Simulation summary

Compound; Space group; System; measured; Functional; Remark; Volume per atom [Å³/atom]
NPdTi₂; No. 160; -; -; BLYP; -; 13.4
L12 GeMn₃; -; -; -; r²SCAN; -; 13.5
PdRuY₂Zn; No. 44; -; -; PBEsol; -; 19.6
AgCaCuSi₂; No. 22; -; -; PBEsol; -; 17.2
Sr3CaSiGeO8; C2; -; -; HSE06; -; 15.1
BaN₃Re; No. 63; -; -; HISS+SOC; -; 16.0
As₂BaNiZn; No. 119; -; -; rSCAN; -; 21.2
AlAs₂B₂GaP₂; No. 6; -; -; LDA; -; 16.5
Rh₇Ti; No. 225; -; -; r²SCAN+rVV10; -; 13.7
CGaHf₂; No. 166; -; -; PET-MAD-S 1.6 (machine-learned potential); -; 16.2
BaInPdZn; No. 160; -; -; HSE06; -; 27.4
I₆K₂Th; No. 162; -; -; HSE06+D3(BJ); -; 44.9
AlPd₂Pt; No. 69; -; -; vdW-DF-cx; -; 14.5
ScTe; No. 129; -; ScTe (P63/mmc): volume = 24.71 Å³/atom (293 K, diffraction); optB88-vdW; -; 25.8
Ca₃Ge₄Sr; No. 8; -; -; HSE12s; -; 26.0
Nb₁₀PbSn; No. 12; -2.25% uniaxial strain parallel to [100]; -; LDA; -; 17.8
stannite Cu2HgSiTe4; I-42m; +2% biaxial strain in the (110) plane; -; r²SCAN; -; 28.7
Cu₂LaO₄Y; No. 164; -; -; r²SCAN; -; 16.7
Mo₃V₂; No. 166; -; -; PBEsol; -; 14.3
CSi₃; No. 156; under 15 GPa pressure; -; GFN1-xTB (tight binding); -; 14.6
YHfN2; R-3m; -; -; SCAN+rVV10; -; 12.7
Se₄Si₃; No. 55; -; -; LDA; doubtful: it relaxed to a cell whose proportions differ from the given one's by over 8%; 20.0
HfSiV; No. 129; -; -; SCAN; -; 15.7
Ag₂AuSn; No. 119; -; -; PBEsol; -; 18.3